Calculated properties

Crystal & Space group & System & Theory & Remark & Result & experimental value \\
\hline
half-Heusler HfCoSb & - & - & HSE06 & - & calculated electronic band gap 1.48 eV & - \\
SrHBr & P4/nmm & - & DD-r2SCANH with spin-orbit coupling & - & calculated electronic band gap 5.94 eV & - \\
K3InP2 & Ibam & - & an independent-particle absorption spectrum (r2SCAN+rVV10, shifted to HSE06's gap) & by direct transitions alone, 0.16 eV above the indirect gap & photon energy at which the absorption coefficient reaches 1 μm⁻¹ 1.79 eV & - \\
ZrP & P63/mmc & - & r2SCAN & - & crystal density 5.29 g/cc; cohesion energy 5.99 eV/atom; DOS(EF) 0.516 per eV per atom & ZrP (phase not stated): density = 5.498 g/cm³ (X-ray) \\
K2Nb2Si3O12 & P-6 & - & r2SCAN & - & formation energy from the elements -2.82 eV/atom & - \\
ZrRe2H4 & I41/a & - & r2SCAN & - & calculated electronic band gap 0.00 eV & - \\
TiFeP & Pnma & - & r2SCAN & - & formation energy from the elements -0.99 eV/atom & - \\
KLaNb4O12 & Pccm & - & r2SCAN & - & magnetic moment per atom 0.00 μB/atom & - \\
Sr2H3I & P-3m1 & - & HSE06 & - & calculated electronic band gap 3.00 eV & - \\
K2AlBiH2 & Imm2 & - & r2SCAN & - & calculated electronic band gap 1.51 eV & - \\
SrGaSiH & P3m1 & - & r2SCAN & - & magnetic moment per atom 0.00 μB/atom & - \\
CsTlI3 & Cm & - & r2SCAN+rVV10 & - & magnetic moment per atom 0.00 μB/atom & - \\
Na5LuW4O16 & P2/m & - & r2SCAN & - & atomic volume 14.5 Å^3/atom & Na5LuW4O16 (I41/a): volume = 14.07 Å³/atom (300 K, diffraction) \\
CuInSi2SbAs3 & P1 & - & HSE06 & - & calculated electronic band gap 0.89 eV & - \\
CsCaICl2 & Cmcm & carriers: both & a calculation of masses (PBEsol's bands fitted to HSE06's, with spin-orbit coupling only for holes) & - & assured p-type complexity factor at the HSE06 level 4.6; min[E_VB1(k) − E_VB2(k)] for the top two valence bands near the VBM (HSE06) 0.00 eV & - \\
YAlS3 & Ama2 & - & r2SCAN+rVV10 & - & crystal density 2.78 g/cc; energy relative to competing phases 65 meV per atom; cohesion energy 5.26 eV/atom & - \\
γ′-V2O5 & - & - & r2SCAN & - & formation energy from the elements -2.43 eV/atom & V2O5 (Pmmn): formation enthalpy = -373 kcal/mol (298 K) \\
LiLu2Ir & Fm-3m & - & PBEsol & - & magnetic moment per atom 0.00 μB/atom & - \\
K3Cu3P2 & Cmcm & - & r2SCAN+rVV10 & - & calculated minimum direct band gap 0.88 eV & - \\
YbNiAl & P-62m & - & r2SCAN & - & formation energy from the elements -0.48 eV/atom & - \\
Cs2SrI2Cl2 & I4/mmm & - & r2SCAN+rVV10 & - & atomic volume 43.1 Å^3/atom & - \\
Cs2LiVCl6 & Fm-3m & - & r2SCAN+rVV10 & - & formation energy from the elements -2.11 eV/atom & - \\
LiPb3 & Pm-3m & - & r2SCAN with the coupling to phonons & - & r2SCAN Sommerfeld coefficient 11.28 mJ/(mol K²) & - \\
Cu2PdSn & F-43m & - & r2SCAN+rVV10 & - & optical transmission window width above the lowest-energy plasmon 0.00 eV; width of the photon-energy range with indefinite permittivity 0.00 eV; C* 43; L* value 67; a* 42; CIELAB b* -6 & - \\